Computed values

BaLi₄Se₃ (R3̄m, no. 166) by r2SCAN+rVV10 => V/N 22.4 Å³ per atom
O₂₆SbTa₃Zr₈ (Pnc2, no. 30) by DFT (r2SCAN) => total magnetic moment per atom 0.00 μB/atom
CaO₄W (1 1 0) surface (C2/m, no. 12) by DFT (r2SCAN) => surface energy per unit area 0.27 J m-2
Nb5TcNi2B6 (Cm) by DFT (r2SCAN) => V/N 11.0 Å³ per atom
Ni₃Sb (Pmmn, no. 59) by r2SCAN, at 300 K with vibrations => vibrationally corrected r²SCAN volume at 300 K 12.71 Å³ per atom [experiment: volume 13.02 Å³/atom (diffraction)]
BaLaO₂ (I4₁/amd, no. 141) by DFT (r2SCAN) => G 48 GPa, elastic modulus (E) 125 GPa
BaCa₂Ge₂N₆Sr₂ (1 1 2̄) surface (C2/m, no. 12) by DFT (r2SCAN) => ionization energy 2.65 eV
AlSn₃Sr₂ (P3m1, no. 156) by DFT (r2SCAN) => calculated density 4.90 g/cm^3, crystal binding energy relative to isolated atoms 3.35 eV atom⁻¹, total DOS at the Fermi energy 0.334 per eV per atom
O₆PbTaTlZr (Pmn2₁, no. 31) by DFT (r2SCAN) => ΔEf -2.59 eV atom⁻¹
α-Co (202̄1) surface (P6₃/mmc, no. 194) by DFT (r2SCAN) => surface energy per unit area 2.53 J m-2 [experiment: Co (β (HCP), P63/mmc): mean surface energy 2.1 J/m²]
Se₃Zr (P2₁/m, no. 11) by DFT (r2SCAN) => electronic dielectric permittivity εel (r2SCAN meta-GGA) 9.30
LiAl3SnSb2 (Imm2) by DFT (r2SCAN) => ΔEf -0.23 eV atom⁻¹
Co₄Ge₂MnTi (I4₁/amd, no. 141) by DFT (r2SCAN) => largest atomic magnetic moment 3.32 μB, μ0M 0.86 T, Fermi-level spin polarization magnitude 100 %, energy by which FM order is favored over the best competing order 129 meV per magnetic atom [experiment: Co2Mn0.5Ti0.5Ge (alloy, Fm-3m): saturation moment per atom 0.85 μB (low temperature compared to Tc, SQUID magnetometry)]
Sn2SbTe3 (P-3m1) by DFT (r2SCAN) => total magnetic moment per atom 0.00 μB/atom
Cs₂O₆SbV (Pnma, no. 62), temperature: 900, bands: hse06, doping: 19 by Boltzmann transport at a constant relaxation time (r2SCAN's bands fitted to HSE06's, with spin-orbit coupling) => S (ne = 10¹⁹ cm⁻³, T = 900 K, constant τ) -505 μV/K, electron conductivity effective mass at 900 K and a carrier concentration of 10¹⁹ cm⁻³ 1.63 m0, electron Fermi-surface complexity factor (carrier density 10¹⁹ cm⁻³, T = 900 K) 1.1, doping-optimized n-type power factor at 900 K for a 10 fs scattering time 22.1 μW/(cm K²), n-type PF_max (best axis, 900 K, τ = 10 fs) 66.3 μW/(cm K²), n-type power factor anisotropy at 900 K (best-axis peak over worst-axis value at the same doping) 692.8
Rh4Cd3Pb (Im-3m) by DFT-PBEsol => V/N 16.3 Å³ per atom
B₂BeSc (P3̄m1, no. 164) by DFT (r2SCAN) => K0 153 GPa
AuO₂Sc (011̄2) surface (R3̄m, no. 166) by DFT (r2SCAN) => ionization energy 5.07 eV
CaGa₄O₇ (1 1 1) surface (C2/c, no. 15) by DFT (r2SCAN) => surface energy per unit area 1.09 J m-2
AgSi₃Y₂ (P6̄m2, no. 187), spin-orbit: if heavy by anisotropic Eliashberg theory in r2SCAN => anisotropic Migdal–Eliashberg critical temperature Tc (r²SCAN, SOC-corrected where applicable) 2.5 K
Cu2CdSnTe3S (Cm), (021) surface by r2SCAN+rVV10 (remark: may be polar) => surface energy per unit area 0.48 J m-2
ordered W₀.₅Mo₀.₅SeS (P6̄m2, no. 187) by r2SCAN+rVV10 => calculated density 7.18 g/cm^3, energy relative to competing phases 14 meV atom⁻¹, crystal binding energy relative to isolated atoms 5.13 eV atom⁻¹
CuNi2O4 (Fd-3m) by r2SCAN+DMFT at 600 K with no U on the anions => DMFT optical spectral weight below 0.5 eV relative to band theory 76 %, light transmittance τv (metal film, thickness 10 nm, DMFT) 35 %, α_sol (flat surface, DMFT) 62 %, α_DMFT(λ = 5000 nm) 25.5 per μm, reflectivity at 5000 nm (DMFT) 86 %, energy gap of the paramagnetic phase in the DMFT optical-response calculation 0.0 eV
Be₂Mn (P6₃/mmc, no. 194) by DFT (r2SCAN) => K0 104 GPa
AsGeInSn (011̄2) surface (R3m, no. 160) by r2SCAN+rVV10 => surface energy per unit area 0.88 J m-2
ordered BeGe₀.₅Si₀.₅N₂ (Pc, no. 7) by Boltzmann equation in r2SCAN => off-diagonal share of the lattice thermal conductivity at 300 K from r2SCAN Boltzmann transport 0.00 %, lattice thermal conductivity anisotropy ratio κ_max/κ_min at 300 K (BTE, r2SCAN) 1.04, lattice thermal conductivity along the least conductive direction at 300 K (BTE, r2SCAN) 74.15 W/m-K, average phonon linewidth-to-frequency ratio at 300 K from the Boltzmann transport equation with r2SCAN 0.20 %, isotropic average of the lattice thermal conductivity at 300 K at the r2SCAN level 75.2 W/m-K
Dy₂S₃ (R3̄c, no. 167) by hybrid DFT (HSE06) (remark: 4f levels left out) => calculated min. direct gap 3.67 eV [experiment: Dy2S3 (γ, Th3P4-defect structure, I-43d): optical gap 3.0 eV (optical absorption edge)]
ordered Hf₀.₇₅Zr₀.₂₅O₂ (I4̄2m, no. 121) by DD-r2SCANH with spin-orbit coupling => DD-r²SCANH direct–fundamental gap difference Eg,dir − Eg 0.03 eV
ordered Mg₀.₂Zn₀.₈O (P3m1, no. 156) by DFT (r2SCAN) => K0 145 GPa
N₄NbSc₃ (Pm3̄m, no. 221), spin-orbit: if heavy by phonons alone in r2SCAN, at 300 K => phonon-limited electrical resistivity at 300 K (r2SCAN, including any spin-orbit correction) 21.49 micro-ohm cm, r2SCAN electron mean free path at 300 K, including any spin-orbit correction 5.8 nm
Te (Pm3̄m, no. 221) by r2SCAN+rVV10 => total magnetic moment per atom 0.00 μB/atom
Hf₂N₃Sr (P3̄m1, no. 164) by DFT (r2SCAN) => calculated density 10.15 g/cm^3, energy relative to competing phases -7 meV atom⁻¹, crystal binding energy relative to isolated atoms 6.54 eV atom⁻¹, total DOS at the Fermi energy 0.21 per eV per atom